Calculated properties

We ran LDA on α-Li3BN2 and found that its frequency of the lowest Γ-point optical mode (negative values denote imaginary frequencies) is 96.81 cm-1. We ran vdW-DF2 on ordered TiSi0.5Ge0.5 (P2/m, monoclinic) and found that its V/N is 17 Å^3/atom. We ran PET-OMAD-S (machine-learned potential) on NiCuSb2 (P-3m1, trigonal) and found that its B0 is 96 GPa. When fergusonite LaNbO4 (C2/c) (-0.8% uniaxial strain along [001]) is calculated with r²SCAN, the theoretical band gap is 4.3 eV. As measured, unstrained LaNbO4 (monoclinic fergusonite, C2/c) has a band gap of 4.35 eV (powder, UV-vis diffuse reflectance).